Simulation summary

crystal; symmetry; case; theory; remark; result; lab value
TiSiO₄; Cmmm, no. 65; +1.6% biaxial strain in the (001) plane; DFT (PBE); -; "E_strain 5.378 meV per atom; avg. in-plane stress (+ = tension) 5.935 GPa"; -
Al₄P₃As; Cm, no. 8; -; DFT (PBE); -; "polycrystalline longitudinal sound velocity 7.223 km s⁻¹; transverse wave speed cT in a polycrystalline solid 4.120 km s⁻¹; Debye characteristic temperature from elastic data 490.4 K"; -
Nb; Im-3m, no. 229; at 15 GPa; r2SCAN meta-GGA; -; "density of states within about 0.2 eV of the Fermi energy 1.345 states/eV per atom; average Fermi velocity 6.287 10⁵ m/s"; -
Sc₃AlN₄; C2/m, no. 12; -1.6% biaxial strain in the (001) plane; r2SCAN meta-GGA; without LO-TO splitting; maximum zone-center phonon frequency (no LO-TO splitting) 702 cm⁻¹; -
Ga2AlAs3; I-4m2; -; DFT (PBEsol); -; electron band mass 0.05 m0; -
MgZnO₂; P3m1, no. 156; -; DFT (PBEsol); doubtful: it includes the strain energy of another functional's geometry; ΔE relative to Pmc21 1.96 meV per atom; -
AgSn₂; Fm-3m, no. 225; -; DFT-LDA; -; V/N 24.1 Å3/atom; -
Fe₅NiTe₆; P-3m1, no. 164; -; PET-OMat-S (machine-learned potential); without LO-TO splitting; maximum zone-center phonon frequency (no LO-TO splitting) 213 cm⁻¹; -
Mo₆SnS₈; R-3, no. 148; -0.8% biaxial strain in the (10-10) plane; DFT (PBEsol); -; V/N 17.8 Å3/atom; unstrained Mo6SnS8 (R-3): volume 18.39 Å³/atom (diffraction)
InB3N4; P-43m; -; DFT (PBEsol); -; calculated Eg (direct) 3.373 eV; -
Hg₅S₃Se₂; I-4m2, no. 119; on the lattice of Cd5S3Se2; Stillinger-Weber (force field); -; bulk modulus 64 GPa; -
NbV; Pm-3m, no. 221; on the lattice of NbW; SCAN; -; "density of states within about 0.2 eV of the Fermi energy 1.234 states/eV per atom; average Fermi velocity 4.260 10⁵ m/s; spin polarisation near the Fermi level -39.43 %; max. atomic spin moment ms 1.332 μ_B"; -
ScInN₂; R-3m, no. 166; -1.6% biaxial strain in the (0001) plane; PET-OMat-S (machine-learned potential); -; V/N 12.0 Å3/atom; -
Ge3N4; I-43d; -1.5% biaxial strain in the (111) plane; PBE0@PBE; -; calculated Eg (direct) 4.303 eV; -
Pb₂AsTaS₆; C2/m, no. 12; -; DFT (PBE); -; average distance from the As site to its 6 nearest neighbors 2.577 Å; -
Zr₃GeO₈; P4/mmm, no. 123; -; SevenNet-l3i5 (machine-learned potential); -; V/N 10.9 Å3/atom; Zr3GeO8 (I-42m): volume 10.91 Å³/atom (diffraction)